DFT results

- Cu₂H₄KRb (space group F-43m): DFT (PBEsol) directional harmonic mean hole mass ⟨1/mh*⟩⁻¹ 0.628 m₀, polycrystalline Poisson's ratio ν (Hill average) 0.263, polycrystalline P-wave velocity 4.378 km/s, transverse acoustic velocity vT in polycrystalline form 2.482 km/s, θD from elastic constants 341.4 K
- H₂ILa (space group R-3m), ultrathin sheet, number of layers: 1: r2SCAN+rVV10 energy of cleavage 0.22 J/m²
- InRh₂Ta₂(001) (space group I4/mmm), 8.4 Å thick: r2SCAN meta-GGA specific surface energy 3.83 J/m²
- CoFe₂Ni(110) (space group Pmmm), 8.1 Å thick: vdW-DF2 electron work function 4.83 eV
- 2H-TaS2 (space group P63/mmc): r2SCAN+rVV10 D(E) averaged from about 0.4 eV below to about 0.4 eV above EF 0.612 states/eV per atom
- ScCuGe (space group P31m), Si substituting for Ge (next to 3 Cu and 6 Sc), 1 in 9: DFT (PBEsol) D(E) averaged from about 0.4 eV below to about 0.4 eV above EF 0.230 states/eV per atom
- AuLaSn(110) (space group F-43m), 9.7 Å thick: PET-MAD-S 1.6 (machine-learned potential) specific surface energy 1.05 J/m²
- Ag₂AlCuSc₄ (space group R-3m): r2SCAN meta-GGA lattice parameter along the a axis 4.774 Å, lattice parameter c 23.29 Å, ρ_calc 5.268 g/cm^3, average nearest-neighbor distance 2.850 Å, closest atom–atom distance 2.787 Å
- SSe₅Zr₃ (space group P31m): PET-MAD-S 1.6+D3(BJ) (machine-learned potential) volume per atom 25.0 A^3/atom
- Cu3Au-type Cu₃Pd: HSE06 hybrid DFT D(E) averaged from about 0.4 eV below to about 0.4 eV above EF 0.247 states/eV per atom
- MgPb2SnSe4 (space group P-1), neutral Se vacancy (next to 1 Mg, 3 Pb and 2 Sn), 32-atom cell, from the pure elements: r2SCAN+rVV10+SOC (remark: doubtful: it includes the strain energy of another functional's geometry) formation enthalpy 2.43 eV
- Ga₂Mn₂S₅ (space group P-3m1): PBEsol+DMFT (remark: not the ground state) maximum long-time d-shell magnetic moment in the paramagnetic phase 4.758 μ_B, max. d-shell μ_inst 4.784 μ_B
- Ir₃LaNi₂ (space group P6/mmm), Ni-site Fe, 1/12 substitution: r2SCAN+rVV10 D(E) averaged from about 0.4 eV below to about 0.4 eV above EF 0.845 states/eV per atom, spin polarization P close to the Fermi level -1.08 %, cell spin magnetic moment 2.621 μ_B, max. atomic spin moment ms 3.042 μ_B
- MgNiO₃ (space group Pnma): HSE06 hybrid DFT calculated minimum direct band gap 1.207 eV
- Ba₂Se₃ (space group Cmc2₁), neutral Se self-interstitial, selenium-rich, 30 atoms/cell: HSE06 hybrid DFT formation enthalpy -0.09 eV
- BaCo₂F₆(11-20) (space group P-31m), 8.0 Å thick: r2SCAN meta-GGA max. atomic spin moment ms 2.687 μ_B
- Rb2AgPS4 (space group P-1), (100) surface, 11.5 Å film: HSE06 hybrid DFT calculated minimum direct band gap 3.426 eV [observed: bulk Rb2AgPS4 (P-1): band gap 2.6 eV (298 K, diffuse reflectance)]
- MgS₂TeZn₂(100) (space group Imm2), 10.0 Å thick: HISS calculated minimum direct band gap 2.932 eV
- Sc2Co3Al (space group R-3m), neutral Al vacancy, 24-atom cell, from the pure elements: HSE06 hybrid DFT (remark: doubtful: it includes the strain energy of another functional's geometry) formation enthalpy -4.68 eV
- LiMgN (space group F-43m), (110) surface, 3.5 Å film: r2SCAN+rVV10 (remark: doubtful: it includes the strain energy of another functional's geometry) specific surface energy 1.36 J/m²
- Al₂CaPtZn(100) (space group I4mm), 10.3 Å thick: HSE06 hybrid DFT electron work function 3.98 eV
- SrNiZnGe2 (space group F222): DFT-LDA volume per atom 17.6 A^3/atom
- Al₃Au₂Y₃ (space group P31m), Au-site Cd, 1/6 substitution: r2SCAN meta-GGA D(E) averaged from about 0.4 eV below to about 0.4 eV above EF 0.639 states/eV per atom
- Ti2Fe (space group I4/mmm), (110) surface, 12.5 Å film: r2SCAN meta-GGA specific surface energy 2.11 J/m²
- La₂Mg (space group P4/mmm): PET-OMat-S (machine-learned potential) volume per atom 33.5 A^3/atom
- Ba₅Pd₂Sn (space group Fmmm), neutral Pd vacancy (site 2 of 2), 32-atom host supercell, chemical potentials taken from the elemental phases: DFT (PBEsol) formation enthalpy 1.39 eV
- AlV₈ (space group I4/mmm): MACE-MPA-0 (machine-learned potential) (remark: without LO-TO splitting) highest-frequency Γ mode without LO–TO splitting 310 cm^-1
- NbO-type tungsten mononitride(110), 12.5 Å thick: r2SCAN meta-GGA D(E) averaged from about 0.2 eV below to about 0.2 eV above EF 0.428 states/eV per atom
- SrCa3Y2O6 (space group Cm): HSE06 hybrid DFT E_form -2.87 eV per atom
- AlFeMnRu (space group R3m), neutral antisite Fe on the Mn sublattice, 32-atom simulation cell: DFT (PBEsol) spin polarization P close to the Fermi level -1.36 %, cell spin magnetic moment 1.211 μ_B, max. atomic spin moment ms 2.475 μ_B
- Al₂Ga₂NP₃ (space group R3m), neutral N vacancy, 32-atom simulation cell: r2SCAN meta-GGA (remark: doubtful: a label or description may not fit the structure that was computed) mean outward displacement of first-shell atoms from the defect site -0.310 Å
- MgScS2 (space group R-3m), (10-10) surface, 10.4 Å film: HSE06 hybrid DFT (remark: doubtful: it includes the strain energy of another functional's geometry) specific surface energy 0.81 J/m²